Calculated properties

According to HSE, TiFeIrIn [F-43m] has a volume of 15 Å³ per atom. At the r²SCAN level, AuAg2 [C2/m] (-2.25% biaxial strain in the (001) plane) shows a volume of 17 Å³ per atom. According to GGA-PBEsol, delafossite CuScO2 [R-3m] has a volume of 13 Å³ per atom. When CuScO2 (R-3m) is measured, the volume is 12.75 Å³/atom (diffraction). At the r²SCAN level, AlB2N2P [I-4m2] (+1.5% uniaxial strain along [110]) shows a volume of 9 Å³ per atom. According to HSE, GaB3N4 [P-43m] has a volume of 7 Å³ per atom. At the GGA-PBEsol level, Sn2GeSi [Pmm2] (at 1 GPa) shows a volume of 27 Å³ per atom. According to GGA-PBEsol, full-Heusler Co2MnGa has a volume of 11 Å³ per atom. According to PET-OMat-S (machine-learned potential), Na2PbCl6 [P-3m1] has a volume of 35 Å³ per atom. According to PET-OMAD-S (machine-learned potential), Cd3HgSeTe3 [Pmm2] has a volume of 33 Å³ per atom. According to HSE12s, BaZn3O4 [Cmmm] has a volume of 16 Å³ per atom. At the HSE level, SrAgO2 [P4/mmm] (+0.8% uniaxial strain along [001]) shows a volume of 15 Å³ per atom. At the r²SCAN+D3(BJ)-ATM level, Cs2MgBr4 [I4/mmm] shows a volume of 36 Å³ per atom.